{"formula": "HgAsSb", "sg": "P3m1", "case": "(0001) in-plane biaxial strain of -1%", "xc": "DFT-r2SCAN", "strain normal to the (0001) plane [%]": 1.250}
{"formula": "CsTiSe2", "sg": "C2/c", "case": "-3% (100) biaxial strain, out-of-plane dimension fixed", "xc": "DFT-HSE06", "mean distance to the nearest neighbour [Å]": 2.762, "shortest distance from Cs to its first shell of neighbours [Å]": 3.724, "longest distance from Cs to its first shell of neighbours [Å]": 3.914}
{"formula": "MoRu2Ni", "sg": "P4/mmm", "xc": "MACE-MPA-0 (machine-learned potential)", "bulk modulus [GPa]": 288}
{"formula": "BaNiF6", "sg": "R-3m", "case": "+4.5% biaxial strain in the (0001) plane, other dimensions held", "xc": "AM05", "remark": "doubtful", "hole mass (harmonic mean over directions) [m_e]": 6.356}
{"formula": "Cs3FeS4", "sg": "I4/mmm", "xc": "DFT-r2SCAN", "remark": "not the ground state", "volume [Å³/atom]": 35.6}
{"formula": "CoPtPdCu", "sg": "P4mm", "case": "120° spin-spiral state", "xc": "DFT-PBEsol", "magnetic moment [μB/atom]": 0.00}
{"formula": "Sn3S4Te2", "sg": "P3m1", "xc": "DFT (LDA)", "density of states within about 0.2 eV of the Fermi level [states/eV per atom]": 0.264}
{"formula": "HfTa3Nb3C7", "sg": "R3m", "xc": "DFT-r2SCAN", "lattice constant a [Å]": 3.179, "lattice constant c [Å]": 54.50, "density [g/cm³]": 11.32, "mean distance to the nearest neighbour [Å]": 2.236, "shortest distance from Ta to its first shell of neighbours [Å]": 2.221, "longest distance from Ta to its first shell of neighbours [Å]": 2.247}
{"formula": "Ba2VInAl2S8", "sg": "P-42m", "xc": "PET-OMat-S (machine-learned potential)", "lowest optical phonon at the zone centre (negative if imaginary) [cm⁻¹]": 46.32}
{"formula": "LiTaRhTl", "sg": "F-43m", "xc": "sX-LDA", "theoretical band gap [eV]": 1.13}
{"formula": "Li2ZnGeSe4", "sg": "Pmn21", "xc": "DFT-PBEsol", "theoretical band gap [eV]": 1.29, "experiment": "Li2ZnGeSe4 (Pc): band gap = 2.5 eV (powder, diffuse reflectance)"}
{"formula": "Fe6CoAl", "sg": "P4/mmm", "xc": "PBEsol+DMFT", "largest lasting moment of a d shell in the paramagnet [μB]": 2.109, "largest instantaneous moment of a d shell [μB]": 2.479}
{"formula": "BaLa2O4", "sg": "Cmcm", "case": "uniaxial strain ε = +1.5% along [100]", "xc": "vdW-DF2", "electron effective mass [m_e]": 0.81}
{"formula": "NiAgPd2Sn2", "sg": "P3m1", "xc": "DFT-PBEsol", "density of states within about 0.2 eV of the Fermi level [states/eV per atom]": 0.332}
{"formula": "Cr2Pt2AgAu3", "sg": "Fmmm", "xc": "MACE-MPA-0 (machine-learned potential)", "lowest optical phonon at the zone centre (negative if imaginary) [cm⁻¹]": 58.20}
{"formula": "InGaAl3Sb5", "sg": "R3m", "case": "R3m chemical order, 21% hetero-pairs", "xc": "DFT-HSE06", "remark": "doubtful: it includes the strain energy of another functional's geometry", "energy relative to the R3m order with 14% unlike pairs [meV/atom]": 0.060}
{"formula": "Zr5Te4", "sg": "I4/m", "case": "uniaxial strain ε = +1% along [100]", "xc": "DFT-r2SCAN", "density of states within about 0.2 eV of the Fermi level [states/eV per atom]": 0.593, "energy relative to the unstrained cell [meV/atom]": 0.537, "uniaxial stress, positive in tension [GPa]": 0.666}
{"formula": "C18H10Cl2O2S2", "sg": "P-1", "case": "uniaxial strain ε = -3.6% along [100]", "xc": "DFT (LDA)", "hole mass (harmonic mean over directions) [m_e]": 6.894}
{"formula": "CoNi3", "sg": "I4/mmm", "xc": "PET-OMat-S (machine-learned potential)", "shear modulus (Hill average) [GPa]": 96.86, "Young's modulus (Hill average) [GPa]": 248.8, "elastic constant C11 [GPa]": 269.4, "elastic constant C12 [GPa]": 153.6, "elastic constant C13 [GPa]": 152.8, "elastic constant C33 [GPa]": 270.8}
{"formula": "AgCo4NiGa2", "sg": "R-3m", "xc": "DFT-PBEsol", "volume [Å³/atom]": 11.8}
{"formula": "HfTa2Pt2S10", "sg": "C2/m", "case": "at 4.5 gigapascals", "xc": "r²SCAN+D3(BJ)", "lattice constant a [Å]": 12.39, "lattice constant b [Å]": 3.437, "lattice constant c [Å]": 12.97, "density [g/cm³]": 7.552, "mean distance to the nearest neighbour [Å]": 2.394, "shortest distance from Ta to its first shell of neighbours [Å]": 2.391}
{"formula": "MgTiHgGa", "sg": "Pmmm", "xc": "vdW-DF-C09", "volume [Å³/atom]": 17.3}
{"formula": "Ni2Co3Ga", "sg": "Cmmm", "xc": "PET-OMat-S (machine-learned potential)", "remark": "without LO-TO splitting", "highest zone-center phonon [cm-1]": 267}
{"formula": "C10H6Cl2N2S2", "sg": "P-1", "xc": "rVV10", "electron effective mass [m_e]": 0.87}